Simulation summary

Within DFT-PBEsol, a neutral O vacancy (site 6 of 6) in WReO₆ (Cmmm, No. 65) (24-atom cell, from the pure elements) is found to have an E_form of 4.0 eV.
S on the Sb site (site 1 of 2) in Ga₃AsSb₂ (P3m1, No. 156) (under +3% of biaxial strain in the (0001) plane ({111} on the underlying cubic axes), 1 in 8) was studied in DFT (LDA) (remark: doubtful), where its density of electronic states g(E) within roughly 0.4 eV on either side of the Fermi level equals 0.122 states/eV per atom.
Within DFT-PBE, Br on the Te site in rock salt calcium monotelluride (Fm3̄m, No. 225) (1 in 16) is found to have a calculated maximum bandgap in the neighbourhood of the Fermi energy of 1.655 eV and a calculated gap between the highest occupied and lowest unoccupied levels of 0.000 eV. Experiment gives undoped CaTe (Fm-3m) an optical gap of 4.1 eV.
3C-carborundum (F4̄3m, No. 216) was studied in DFT (r2SCAN), where its calculated electronic band gap equals 1.8 eV. As measured, SiC (F-43m) has a band gap of 2.39 eV (3C).
Within DFT-PBEsol, the (100) surface of ThAgPO (P4/nmm) (7.9 Å film) is found to have a specific surface energy of 1.5 J/m^2.
Within MACE-MPA-0 (machine-learned potential), HfZrTiN₃ (010) (Imm2, No. 44) (9.0 Å film) is found to have a specific surface energy of 1.3 J/m^2.
Within DFT (r2SCAN), Cd₂SSe (100) (Pmn2₁, No. 31) (4.2 Å film) is found to have an average nearest-neighbor distance of 2.500 Å, a separation of the film's two opposite outermost atomic planes of 2.722 Å and a minimum nearest-neighbour distance of 2.465 Å.
Within GLLB-SC, a two-dimensional structure of HfSSe (Cm, No. 8) (2 layers) (remark: doubtful) is found to have a CBM effective mass of 0.44 m_0.
Within PBE+D3(BJ), a sheet of Sn3MgO4 (Amm2) (1 layer) is found to have an energy of cleavage of 0.5 J/m^2.
The (010) surface of Si4C3Ge (Cm) (4.8 Å film) was studied in DFT-PBE, where its specific surface energy equals 1.3 J/m^2.
Within DFT-PBEsol, a two-dimensional structure of TiSTe (under +3% of biaxial strain in its plane) is found to have a density of electronic states g(E) within roughly 0.4 eV on either side of the Fermi level of 0.385 states/eV per atom.
A neutral O interstitial defect in Al₃InSb₄ (P4̄3m, No. 215) (32-atom cell) was studied in DFT (r2SCAN), where its calculated maximum bandgap in the neighbourhood of the Fermi energy equals 1.167 eV and its calculated gap between the highest occupied and lowest unoccupied levels equals 1.167 eV.